## monoclinic W₂NiP₃ in C2/m, #12
r2SCAN meta-GGA results
magnetic moment: 0.00 μB per atom

## Cd3PCl3 in P-3m1
HSEsol results
volume: 25.4 Å³ per atom
measured: volume 25.71 Å³/atom (diffraction)

## hexagonal CaCo₃O₆ in P6̄, #174
r2SCAN+U results
density: 5.60 g/cm³
energy above competing phases: 119 meV/atom

## tetragonal LiYO₂
r2SCAN+U results
density: 4.16 g/cm³
energy above competing phases: 32 meV/atom
measured: LiYO2 (phase not stated): density 4.12 g/cm³

## triclinic Na₂Li₅Cu₂Cl₁₁ in P1̄, #2
r2SCAN meta-GGA results
formation energy: -1.63 eV per atom

## trigonal Ge₂Sb₂Te₅ in P3m1, #156, gap: HSE06, wavelength: 589, thickness: 500
r2SCAN with independent particles and HSE06's gap results
electronic permittivity by independent particles: 42.26
measured: Ge2Sb2Te5 (alloy, Fm-3m): electronic permittivity 37.1 (film, FTIR reflectance and ellipsometry)

## CrReF6 in I4/mmm
r2SCAN+U results
largest atomic moment: 3.13 μB
magnetisation: 0.00 T
lead of parallel spins over the best other order: -67 meV per magnetic atom

## double perovskite Ba₂NiWO₆
PBEsol+DMFT at 600 K, paramagnetic results
largest instantaneous local moment along one axis by DMFT: 1.92 μB
paramagnet's largest lasting local moment along one axis by DMFT: 1.9 μB
gap of the paramagnet by DMFT: 3.0 eV
measured: band gap 3.2 eV (powder, UV-visible diffuse reflectance)

## rhombohedral U₃Os₃Pt₂Si in R3m, #160
r2SCAN meta-GGA results
volume: 17.6 Å³ per atom

## marcasite FeTe₂
DFT (PBE) results
volume: 21.4 Å³ per atom
measured: volume 21.44 Å³/atom (diffraction)

## LiVN2 in I-42d
r2SCAN+rVV10 results
density: 3.21 g/cm³
energy above competing phases: 41 meV/atom
cohesive energy: 5.06 eV/atom

## tetragonal AcVO₄ in I4₁/a, #88
r2SCAN meta-GGA results
magnetic moment: 0.00 μB per atom

## hexagonal Ba₃Ho₄O₉ in P6̄, #174
HSE06 hybrid DFT results
remark: 4f levels left out
calculated least direct gap: 4.69 eV

## orthorhombic CaAcV₂O₆ in Pmn2₁, #31
PBEsol+DMFT at 600 K, paramagnetic results
mass enhancement by DMFT: 2.6
electronic heat capacity coefficient γ by DMFT, per formula unit: 30.1 mJ/(mol K²)
largest instantaneous local moment along one axis by DMFT: 1.78 μB
paramagnet's largest lasting local moment along one axis by DMFT: 1.0 μB
paramagnet's gap by DMFT: 0.0 eV

## monoclinic KLaMgSb₂ in P2₁/m, #11
the learned potential PET-MAD, at its own relaxed structure and not DFT's results
volume in a learned potential, at its own relaxed structure: 33.68 Å³ per atom
formation energy in a learned potential, at its own relaxed structures: -0.892 eV per atom
energy above rivals in a learned potential, at its own relaxed structures: 168 meV per atom

## tetragonal Cu₂MgSiTe₄ in I4̄, #82
HSEsol results
volume: 27.2 Å³ per atom